First-principles data

Compound & Symmetry & System & observed & Theory & Remark & Result \\
\hline
TlPbI3 & Cmcm & +3.6% biaxial strain in the (001) plane & - & r²SCAN & - & distance from lead to the furthest atom in its first coordination sphere 3.297 Å; εzz (z normal to the (001) plane) -2.606 % \\
orthorhombic SbF3 & Ama2 & - & refractive index = 1.667 (at 589 nm, greatest principal value) & evGW0@PBEsol & doubtful: the result may owe much to the strain of another method's geometry & optical reflectivity at a wavelength of 589 nm 5.581 %; optical constant n at 589 nm 1.619; optical constant n at 193 nm 1.934; extinction coefficient at 193 nm 0.000 \\
monoclinic PtCu6Al7 & P2/m & - & - & HSE & - & theoretical band gap 0.00 eV \\
tetragonal MgInSnSb & P4mm & ε_[001] = +0.75%, uniaxial & - & r²SCAN & - & strain energy 0.073 meV atom⁻¹; σ (uniaxial, tension positive) -0.072 GPa \\
ScIn3N4 & Pm-3m & - & - & LDA & - & ν (Hill average) 0.261; polycrystalline longitudinal elastic wave velocity vl 6.762 km s⁻¹; transverse acoustic velocity vT in polycrystalline form 3.846 km s⁻¹; elastic Debye temperature θD 556.3 K \\
ScBN2 & P21/m & - & - & r²SCAN+rVV10 & doubtful: it includes the strain energy of another functional's geometry & E_f -0.62 eV/atom \\
Y3PdNiCuSi3 & P-6 & -2.4% biaxial strain in the (0001) plane & - & CHGNet 0.3.0 (machine-learned potential) & - & strain energy 7.014 meV atom⁻¹; direction-averaged in-plane stress σip (positive for tension) -2.152 GPa \\
tetragonal Cs2VI5Br & I4mm & - & - & MGGAC & - & theoretical band gap 0.29 eV \\
trigonal KCaSbCl6 & P312 & - & - & r²SCAN & - & E_f -1.85 eV/atom \\
ScNi2 & Fd-3m & at 2.5 GPa & ScNi2 (Fd-3m) at ambient pressure: volume = 13.84 Å³/atom (diffraction) & r²SCAN & - & V/N 13.2 A^3/atom \\
AgPd2Zn & P4/mmm & started as Cmmm & - & HSE & - & theoretical band gap 0.00 eV \\
orthorhombic WIr2Co & Ama2 & - & - & LDA & - & N(E) within ~0.2 eV of EF 0.713 states/eV per atom \\
Ca3Hg2As4 & C2/m & - & - & LDA & - & N(E) within ~0.2 eV of EF 0.134 states/eV per atom \\
Cs2PtTeO6 & P-3m1 & - & - & r²SCAN & - & Voigt–Reuss–Hill shear modulus 14.26 GPa; isotropic Young's modulus in the Voigt–Reuss–Hill (VRH) scheme 37.95 GPa; C11 42.39 GPa; C12 19.18 GPa; C13 6.93 GPa; C33 260.8 GPa \\
trigonal Mo2W2S7Te & P3m1 & ε_[11-20] = +1.6%, uniaxial & - & rev-vdW-DF2 & - & V/N 19.0 A^3/atom \\
RbScTe2 & P63/mmc & - & - & rev-vdW-DF2 & - & mh* (harmonic average over directions) 0.332 m0 \\
Pd3Si4 & C2/m & +1% biaxial strain in the (100) plane & - & PBEsol+DMFT & - & largest long-lived d-shell local moment in the paramagnetic state 0.017 μB; largest unscreened (instantaneous) d-shell local moment 0.765 μB; quasiparticle mass enhancement 1.007 \\
monoclinic Ga4Al2AsSb5 & C2 & (001)-plane biaxial strain: +0.5% & - & HSE & - & V/N 28.1 A^3/atom \\
tetragonal In4PAs2Sb & I-4 & - & - & PET-OMAD-S (machine-learned potential) & - & min. optical phonon freq. at Γ (imag. as negative) 49.29 1/cm \\
K4AuI2Cl & P-1 & - & - & PET-MAD-S 1.6 (machine-learned potential) & - & V/N 39.1 A^3/atom \\
tetragonal MgC2 & P4_2/mnm & (110)-plane biaxial strain: +0.75% & - & GGA-PBEsol & - & strain energy 0.834 meV atom⁻¹; direction-averaged in-plane stress σip (positive for tension) 1.469 GPa \\
orthorhombic Cr2Ni3Ir3 & Fmmm & - & - & r²SCAN & - & N(E) within ~0.2 eV of EF 1.039 states/eV per atom; spin polarization near the Fermi level 55.87 %; largest atomic spin magnetic moment 2.552 μB \\
As2STe2 & P2/m & - & - & rev-vdW-DF2 & without LO-TO splitting & highest phonon wavenumber at q = 0 (without LO–TO splitting) 244 1/cm \\
SrMnSO6 & P312 & - & - & r²SCAN & - & elastic Debye temperature θD 573.4 K \\
orthorhombic Ga5AlP2As4 & Pmm2 & - & - & GFN1-xTB (tight binding) & without LO-TO splitting & highest phonon wavenumber at q = 0 (without LO–TO splitting) 347 1/cm \\
YFeC2 & Amm2 & - & - & HSE & doubtful & E_f -0.20 eV/atom \\
trigonal Ti2SnPtS8 & P3m1 & (0001)-plane biaxial strain: -1.6% & - & r²SCAN+rVV10 & - & εzz (z normal to the (0001) plane) 1.342 % \\
tetragonal Pb4CdTe5 & I4/mmm & (001)-plane biaxial strain: -1% & - & HSE & - & εzz (z normal to the (001) plane) 0.184 % \\
hexagonal Zr3TiSb4 & P-6m2 & P-6m2 configuration, 0% heteroatomic pairs & - & MACE-MPA-0 (machine-learned potential) & - & V/N 23.9 A^3/atom \\
hexagonal PuIr3B2 & P6/mmm & - & - & LDA & - & N(E) within ~0.2 eV of EF 1.171 states/eV per atom; spin polarization near the Fermi level 89.38 %; largest atomic spin magnetic moment 4.737 μB \\
CrTe2F & R-3m & - & - & r²SCAN & - & N(E) within ~0.2 eV of EF 0.348 states/eV per atom; ⟨vF⟩ 3.842 10⁵ m/s; spin polarization near the Fermi level 65.05 %; largest atomic spin magnetic moment 3.316 μB \\
L12 TiCo3 & Pm-3m & +2.4% uniaxial strain along [111] & - & r²SCAN & doubtful & magnetic moment per atom 0.70 μB per atom \\